Task: estimate the HISS result for Sn₅GeSi₄ (space group Imm2, no. 44) (remark: doubtful).
Answer: average electron effective mass 0.25 m₀

Q: What does r2SCAN give for CsRb3Se2 (space group P-4m2)?
A: The maximum zone-centre phonon frequency ω_max of the modelled cell is 107.7 1/cm.

Task: estimate the HSE06+D3(BJ) result for PS₂ (space group C2/m, no. 12).
Answer: lowest ω_opt(Γ) (< 0 if imaginary) -220.8 1/cm

Q: What does HSE06 give for NiPS (space group P3m1, no. 156) (remark: doubtful: it includes the strain energy of another functional's geometry)?
A: The formation energy per atom is -0.1 eV atom⁻¹.

Q: What does HSE06 give for Pd₅AuCu₂ (space group I4/mmm, no. 139)?
A: The electronic DOS in a window of about ±0.2 eV centered on the Fermi energy is 0.573 states/eV per atom.

Q: What does HSE06 give for BaZn₃ (space group P4/mmm, no. 123) (remark: doubtful: it includes the strain energy of another functional's geometry)?
A: The formation energy per atom is 0.1 eV atom⁻¹.

Task: estimate the r²SCAN+SOC result for CoPdZn₂N (space group P4/mmm, no. 123).
Answer: computed energy band gap 0.0 eV

Experiment gives unstrained RuO2 (P42/mnm) a volume of 10.46 Å³/atom (diffraction).
Task: estimate the mBEEF result for rutile-type RuO₂ (-1.5% (001) biaxial strain).
Answer: V/N 10 Å³/atom

Experiment gives unstrained BeS (F-43m) a band gap of 5.5 eV.
Task: estimate the PBEsol+D3(BJ) result for BeS (space group P-3m1, no. 164) (-3% (0001) biaxial strain).
Answer: computed energy band gap 3.2 eV

Q: What does BEEF-vdW give for TaNbMn₂ (space group P4/mmm, no. 123)?
A: The V/N is 14 Å³/atom.

Q: What does r2SCAN give for TaIrRhZn (space group I-4m2, no. 119) (+0.75% uniaxial strain parallel to [001])?
A: The a-axis length is 4.090 angstrom, the cell length c is 7.024 angstrom, the mass density is 15.30 g/cm³, the average nearest-neighbor distance is 2.696 angstrom, the smallest first-neighbour distance of rhodium is 2.696 angstrom and the longest Rh bond length in the first coordination shell is 2.892 angstrom.

Q: What does HISS give for SrCaP (space group P2/m, no. 10)?
A: The electronic DOS in a window of about ±0.4 eV centered on the Fermi energy is 0.391 states/eV per atom.

Q: What does PBEsol+D3(BJ) give for RbLiHgTe₂ (space group I-4m2, no. 119) (remark: doubtful: it includes the strain energy of another functional's geometry)?
A: The formation energy per atom is -0.7 eV atom⁻¹.

Task: estimate the r²SCAN+rVV10 result for AlB₂N₃ (space group Cm, no. 8) (under an applied pressure of 10 GPa).
Answer: longest B bond length in the first coordination shell 1.471 angstrom and relative volume variation -4.933 %

Q: What does HSE06 give for V₂O (space group P-3m1, no. 164)?
A: The electronic DOS in a window of about ±0.2 eV centered on the Fermi energy is 0.408 states/eV per atom and the mean Fermi velocity ⟨vF⟩ is 3.704 10⁵ m/s.

Q: What does r2SCAN give for Mn₄Fe₃Ni (space group Fmm2, no. 42)?
A: The electronic DOS in a window of about ±0.4 eV centered on the Fermi energy is 1.187 states/eV per atom, the isotropic shear modulus μ (Hill approximation) is 163.8 GPa, the VRH Young's modulus is 417.3 GPa, the maximum zone-centre phonon frequency ω_max of the modelled cell is 335.7 1/cm, the energy relative to the composition-weighted average of MnFe and MnNi in their Pmmn forms is 9.156 meV atom⁻¹ and the νH is 0.274.

Task: estimate the PBEsol result for ScGaAu₂O₆ (space group P2/m, no. 10).
Answer: aggregate compressional wave velocity VP 5.404 km/s, transverse acoustic velocity vT in polycrystalline form 2.723 km/s and Debye temperature from elastic constants 395.9 K

Q: What does HSE06 give for double perovskite MgLa₂GeO₆ (under an applied pressure of 5 GPa) (remark: without LO-TO splitting)?
A: The top zone-centre optical mode is 765 1/cm.

Measurements on BiSbTe3 (alloy, R-3m) find a highest zone-centre phonon of 155.5 cm⁻¹ (Raman).
Q: What does PET-OMAD-S+D3(BJ) (machine-learned potential) give for BiSbTe₃ (space group P2/m, no. 10) (remark: without LO-TO splitting)?
A: The top zone-centre optical mode is 153 1/cm.

Q: What does PET-OMat-S (machine-learned potential) give for LaRhNiZn (space group R3m)?
A: The lowest ω_opt(Γ) (< 0 if imaginary) is 68.90 1/cm.

Task: estimate the r2SCAN result for LiTa2NbO8 (space group C2).
Answer: V/N 11 Å³/atom

Q: What does HSE06 give for Pt₂ZnB (space group Imma, no. 74)?
A: The electronic DOS in a window of about ±0.4 eV centered on the Fermi energy is 0.193 states/eV per atom.

Task: estimate the PBEsol0 result for InMnGaF6 (space group P312) (+3% biaxial strain in the (0001) plane).
Answer: V/N 17 Å³/atom

Task: estimate the PBEsol+SOC result for Co₅Ni (space group P4/mmm, no. 123).
Answer: electronic DOS in a window of about ±0.2 eV centered on the Fermi energy 1.079 states/eV per atom, largest local magnetic moment (spin contribution) 1.627 Bohr magnetons and maximum absolute local orbital moment 0.073 Bohr magnetons